compound & symmetry & system & theory & remark & result & lab value \\
\hline
TiSe2O6 & P2_1/c & +3% biaxial strain in the (100) plane & r2SCAN+D3(BJ)-ATM & - & volume 14.5 Å³ per atom & unstrained TiSe2O6 (P21/c): volume = 13.75 Å³/atom (diffraction) \\
Ba2TeSeO6 & Pm & - & r²SCAN & doubtful: it includes the strain energy of another functional's geometry & formation energy -2.12 eV per atom & - \\
MgHgZn2Te4 & P-4m2 & - & r²SCAN & - & electron effective mass 0.11 electron masses & - \\
Sn4SSe3 & Pm & - & vdW-DF-C09 & doubtful & hole mass (harmonic mean over directions) 0.240 m_e & - \\